DFT results

Sc3MgIn4 (space group I4/mmm)
functional: r2SCAN
compression modulus: 67 GPa

Ni3FeS4 (space group P-43m)
functional: r2SCAN
compression modulus: 54 GPa

La4Mg (space group I4/mmm)
functional: r2SCAN
compression modulus: 27 GPa

NaNiSbO4 (space group Imma)
functional: r2SCAN
compression modulus: 119 GPa

Cu3GeTe4 (space group I-42m)
functional: r2SCAN+rVV10
compression modulus: 61 GPa

LuNiAl (space group P-62m)
functional: r2SCAN
compression modulus: 109 GPa

NaCl-type MgSe
functional: r2SCAN
compression modulus: 66 GPa
experiment: bulk modulus = 62.8 GPa (powder, energy-dispersive X-ray diffraction under pressure)

Ba2GeTe2Se2 (space group P2_1/m)
functional: r2SCAN+rVV10
compression modulus: 30 GPa